## åkermanite (dicalcium magnesium disilicate)
HSE results
formation energy per atom: -3.08 eV per atom
measured: formation enthalpy -3876.9 kJ/mol (298 K)

## hexagonal YNb3O6 (space group P6322)
GGA-PBE results
formation energy per atom: -2.74 eV per atom

## orthorhombic lanthanum manganese oxide
r2SCAN+U+rVV10 results
formation energy per atom: -3.03 eV per atom
measured: formation enthalpy -1425 kJ/mol, or -2.954 eV/atom (298.15 K, experimental standard enthalpy)

## KOH·H2O (space group Cm)
r2SCAN+rVV10 results
formation energy per atom: -1.33 eV per atom
measured: KOH(H2O) (phase not stated): formation enthalpy -179.6 kcal/mol (298 K)